Compound, Space group, Case, Method, Remark, Result, observed
MnCoF₂Cl₂, "Cmmm, orthorhombic", -, MACE-MPA-0 (machine-learned potential), without LO-TO splitting, highest zone-center phonon 415 cm⁻¹, -
GaAl₂Sb₂As, "P3m1, trigonal", -, DFT-PBE, -, lattice constant a 4.290 Å; lattice constant c 10.48 Å; density 4.394 g/cm³; mean distance to the nearest neighbour 2.587 Å; shortest distance from Sb to its first shell of neighbours 2.650 Å; longest distance from Sb to its first shell of neighbours 2.693 Å, -
SnGe2Sb2Se6, R3m, -, rev-vdW-DF2, -, volume 26 Å³ per atom, -
W₂TeO₉, "Cmmm, orthorhombic", uniaxial strain ε = -1.2% along [001], DFT-PBEsol, -, longest distance from O to its first shell of neighbours 1.914 Å; mean transverse strain 0.065 %, -
Ba₂BiTaO₆, "R-3, rhombohedral", uniaxial strain ε = +2% along [0001], DFT-PBEsol, -, electron effective mass 0.48 electron masses, -
Mg₄HfSiO₈, "C2/m, monoclinic", uniaxial strain ε = -2% along [010], DFT-PBE, -, lattice constant a 10.51 Å; lattice constant b 5.851 Å; lattice constant c 6.021 Å; density 4.717 g/cm³; mean distance to the nearest neighbour 1.910 Å; shortest distance from O to its first shell of neighbours 1.802 Å, -
WMoN₂, "P-6m2, hexagonal", -, DFT-PBE, -, volume 10 Å³ per atom, -
VS₂, "P-3m1, trigonal", +1.2% biaxial strain parallel to (0001), PBE+D3(BJ), without LO-TO splitting, highest zone-center phonon 438 cm⁻¹, "unstrained VS2 (P-3m1): highest zone-centre phonon 390 cm⁻¹ (powder, 5 K, far-infrared absorption in a CsI pellet)"
face-centered cubic Rh, -, pressure: 6 GPa, GFN1-xTB (tight binding), -, volume 14 Å³ per atom, Rh (Fm-3m) at ambient pressure: volume 13.75 Å³/atom (diffraction)
Sr2RuSnO6, C2/m, +2% uniaxial strain along [001], SevenNet-l3i5 (machine-learned potential), -, volume 13 Å³ per atom, -
Au3Ag3Bi2, Pmm2, -, DFT-r2SCAN, doubtful: it includes the strain energy of another functional's geometry, formation energy 0.2 eV per atom, -
Sn, Pm-3m, -, MACE-MPA-0 (machine-learned potential), -, bulk modulus 45 GPa, Sn (I41/amd): bulk modulus 54.2 GPa (isothermal)
eta2-AlCu, "C2/m, monoclinic", uniaxial strain ε = +0.8% along [100], PET-OMAD-S (machine-learned potential), -, "energy relative to the unstrained cell 0.368 meV/atom; uniaxial stress, positive in tension 1.106 GPa", -
CP₂, "Pa-3, cubic", -, PBE+D3(BJ), -, formation energy 1.3 eV per atom, -
HfZrVS6, P3m1, -, DFT (LDA), -, largest spin moment on one atom 1.024 μB, -
SnReO₅, "Amm2, orthorhombic", -, DFT-PBEsol, -, magnetic moment 0.1 μB per atom, -
α-Cr, -, -, DFT-r2SCAN, -, "density of states within about 0.2 eV of the Fermi level 0.609 states/eV per atom; mean Fermi velocity 5.676 10⁵ m/s; Drude plasma energy (mean over directions) 7.236 eV; resistivity times mean free path, ρλ (mean over directions) 6.047 10⁻¹⁶ Ω m²", -
Ba₂CeCrS₆, "P4/mmm, tetragonal", -, r²SCAN+rVV10, doubtful: it includes the strain energy of another functional's geometry, formation energy -1.7 eV per atom, -
BaPb₃S₂Se₂, "R-3m, rhombohedral", -, WC, doubtful, hole mass (harmonic mean over directions) 0.324 m_e, -
Cu₃BrI₂, "Cm, monoclinic", atomic ordering with Cm symmetry, vdW-DF, -, bulk modulus 38 GPa, -
HfTiGe₂Si₂, "F222, orthorhombic", -0.8% biaxial strain parallel to (010), DFT-PBEsol, -, "density of states within about 0.2 eV of the Fermi level 0.335 states/eV per atom; energy relative to the unstrained cell 2.457 meV/atom; mean in-plane stress, positive in tension -3.189 GPa", -
PdFe, "P-6m2, hexagonal", -, BLYP, -, "Drude plasma energy (along c) 5.138 eV; resistivity times mean free path, ρλ (mean over directions) 8.519 10⁻¹⁶ Ω m²; resistivity times mean free path, ρλ (in the basal plane) 7.504 10⁻¹⁶ Ω m²; resistivity times mean free path, ρλ (along c) 11.68 10⁻¹⁶ Ω m²", -
NbWSi, "P-62m, hexagonal", same cell size and shape as NbMnSi, DFT-r2SCAN, -, density of states within about 0.2 eV of the Fermi level 0.351 states/eV per atom, -
NaNiO₂, "Cmcm, orthorhombic", AFM stacking of FM (010) layers, DFT-PBEsol, -, calculated band gap 0.0 eV, -
WSSe, "P-6m2, hexagonal", -, DFT-r2SCAN, -, hole mass (harmonic mean over directions) 0.667 m_e, -
Mg₃SiO₅, "R3m, rhombohedral", -, LAK, -, calculated smallest direct gap 3.076 eV, -
KMo₃Se₃, "P6₃/m, hexagonal", -, DFT (LDA), -, density 6.285 g/cm³; mean distance to the nearest neighbour 2.696 Å; lattice constant a 8.807 Å; lattice constant c 4.436 Å; mean distance from the Se site to its 4 nearest neighbours 2.626 Å, a = 9.011 Å
Pd, "Fm-3m, cubic", "-3% equibiaxial strain in (110), other strain components zero", DFT-PBEsol, -, calculated band gap 0.0 eV, "unstrained Pd (Fm-3m): band gap 0 eV (a metal, no gap)"
GaAl₂P₃, "Cmc2₁, orthorhombic", "ordering with Cmc21 symmetry, 56% of pairs unlike", DFT-PBE, -, energy relative to the Cm order 0.577 meV/atom, -
KCrSe2, R-3m, +1% biaxial strain in the (0001) plane, DFT-PBE, -, magnetic moment 0.8 μB per atom, "unstrained KCrSe2 (R-3m): saturation moment per atom 0.6825 μB (in a saturating field, 2 K, vibrating-sample magnetometry)"
LaB₆, "Pm-3m, cubic", -, DFT (LDA), -, density of states within about 0.2 eV of the Fermi level 0.126 states/eV per atom; shear modulus (Hill average) 140.9 GPa; Young's modulus (Hill average) 338.3 GPa; elastic constant C11 506.4 GPa; elastic constant C12 29.15 GPa; elastic constant C44 97.61 GPa, "Young's modulus 479 GPa (298 K), C11 474 GPa (single crystal, 200 K, ultrasonic), C12 18 GPa (single crystal, 200 K, ultrasonic), C44 84 GPa (single crystal, 200 K, ultrasonic)"
HgClI, "P-4m2, tetragonal", applied [100]–[001] shear of +4.5%, GW (G0W0 from PBE), -, calculated smallest direct gap 1.492 eV, -